r2SCAN+D3(BJ) run on LaLuAl2O6 (P-3m1), at 20 GPa finished: computed direct band gap = 4.719 eV
sX-LDA run on Hg2Cd3S4Se (I-4m2) finished: computed direct band gap = 0.936 eV
HSE06+D3(BJ) run on C14H18Ag2Cl4N2 (C2/m) finished: computed direct band gap = 1.460 eV
HSE06+D3 run on C6H12N2Te4 (P-1) finished: computed direct band gap = 1.607 eV, median of the energy distribution of optical transitions = 5.402 eV
hybrid DFT (HSE06) run on CsRb3P2Br10 (Pmm2) finished: computed direct band gap = 3.415 eV, Hill-averaged shear modulus GH = 5.12 GPa, Hill-averaged Young's modulus = 12.96 GPa, ν_VRH = 0.266, longitudinal wave speed cL in a polycrystal = 2.167 km s⁻¹, shear sound speed (polycrystalline) = 1.223 km s⁻¹
hybrid DFT (HSE06) run on vysotskite (PdS) finished: computed direct band gap = 1.086 eV; vs lab value: band gap = 1.6 eV (approximate, n-type)
r2SCAN+D3(BJ) run on CO2 phase III, +2.25% biaxial strain in the (010) plane finished: computed direct band gap = 7.803 eV
DD-PBE0 run on C26H20N2O4S4 (C2/c) finished: computed direct band gap = 2.489 eV
hybrid DFT (HSE06) run on Cd8Mg2SeSTe8 (P1), at 3 GPa finished: computed direct band gap = 1.889 eV
r2SCAN+rVV10 run on Ga4Al3P2As5 (Imm2) finished: computed direct band gap = 1.632 eV
GW (G0W0 from HSE06) run on Be2Sn2P3Sb (C2), on the lattice of Be2Sn2P3As finished: computed direct band gap = 1.144 eV
SCAN run on Mg2TiO4 (P-3m1) finished: computed direct band gap = 4.937 eV
HSE06@PBE run on CaC2 (P-1) finished: computed direct band gap = 3.837 eV
GW (G0W0 from PBEsol) run on InBrF (C2/m) finished: computed direct band gap = 3.531 eV
AM05 run on Sr4Zr3TiO12 (P4/mmm), at 2 GPa finished: computed direct band gap = 2.106 eV
evGW0@r2SCAN run on MgCd6ZnS8 (P-42m) finished: computed direct band gap = 2.657 eV
DFT (r2SCAN) run on ScSiO (R-3m) finished: computed direct band gap = 1.074 eV
DFT (r2SCAN) run on InGaO3 (P61) finished: computed direct band gap = 2.579 eV; vs lab value: InGaO3 (β-Ga2O3 type, C2/m): band gap = 3.3 eV (approximate)
hybrid DFT (HSE06) run on CsKTeF6 (P312) finished: computed direct band gap = 5.410 eV, median of the energy distribution of optical transitions = 11.94 eV
hybrid DFT (HSE06) run on LaCrO3 (Imma) finished: computed direct band gap = 4.494 eV, maximum local spin moment = 2.539 μB; vs lab value: LaCrO3 (Pnma): ordered moment = 2.8 μB (powder, for Cr, neutron diffraction); LaCrO3 (orthorhombic, Pnma): optical gap = 3.4 eV (optical measurement)
r2SCANh run on α-Mg2C3, +2% biaxial strain in the (001) plane, other dimensions held finished: computed direct band gap = 3.378 eV
hybrid DFT (HSE06) run on Cd3SnSe4 (I-42m) finished: computed direct band gap = 2.165 eV
LAK run on Rb2Cd2PBi (P4mm) finished: computed direct band gap = 0.379 eV
hybrid DFT (HSE06) run on La4N2O3 (C2/m), +0.8% biaxial strain in the (001) plane finished: computed direct band gap = 2.863 eV, ΔE vs. the undeformed cell = 1.014 meV per atom, half-trace of the in-plane stress tensor (compression negative) = 1.108 GPa